compound, symmetry, case, functional, average volume per atom [Å³ per atom], experimental value
SnHfSi2O8, #71, -, DFT (PBEsol), 10.0, -
Na2Si2O5, Ccc2, -0.5% biaxial strain in the (001) plane, r2SCAN meta-GGA, 13.6, unstrained Na2Si2O5 (P21/c): volume = 12.80 Å³/atom (diffraction)
CuPt3, #47, -1.2% uniaxial strain parallel to [001], MACE-MPA-0 (machine-learned potential), 14.8, -
NiPdCoMn, #47, under biaxial strain of +0.5% in the (001) plane, DFT (PBEsol), 12.0, -
In4PAs3, #38, -, DFT (PBE), 28.6, -
OsCaO2Te, #123, -, SevenNet-0 (machine-learned potential), 18.1, -
Ag2Ca2CTe, #187, -, PET-OMat-S (machine-learned potential), 23.0, -
β-CuCl, -, -, DFT (PBEsol), 18.4, volume = 21.25 Å³/atom (diffraction)